Calculated properties

rhombohedral cesium hexafluorobromate (R$\bar{3}$m), +1.5% uniaxial strain along [0001] | r2SCAN meta-GGA | calculated electronic band gap 4.08 eV
hcp aluminum, at 5 GPa | GW (G0W0@PBEsol) | calculated electronic band gap 0.00 eV; vs lab value: Al (phase not stated) at ambient pressure: band gap 0 eV (a metal, no gap)
rhombohedral K$_{3}$TeO$_{3}$F$_{3}$ (R3) | HSE06 hybrid DFT | calculated electronic band gap 4.73 eV
monoclinic Sn$_{3}$SeTe$_{2}$ (C2/c), -1.6% biaxial strain in the (001) plane | GGA-PBEsol | calculated electronic band gap 0.00 eV
orthorhombic SrLaCuS$_{3}$ (Cmcm) | optB88-vdW | calculated electronic band gap 1.45 eV; vs lab value: SrLaCuS3 (alloy, Pnma): band gap 1.86 eV (diffuse reflectance)
rhombohedral Pb$_{2}$MgSnTe$_{4}$ (R3m) | HSE06 hybrid DFT | calculated electronic band gap 0.62 eV
In5AgSeS7 (R3m), on the lattice of Sc5AgSeS7 | HSE06 hybrid DFT | calculated electronic band gap 1.15 eV
rhombohedral Pb$_{4}$SnS$_{2}$Se$_{3}$ (R$\bar{3}$m) | r²SCAN+rVV10 | calculated electronic band gap 0.32 eV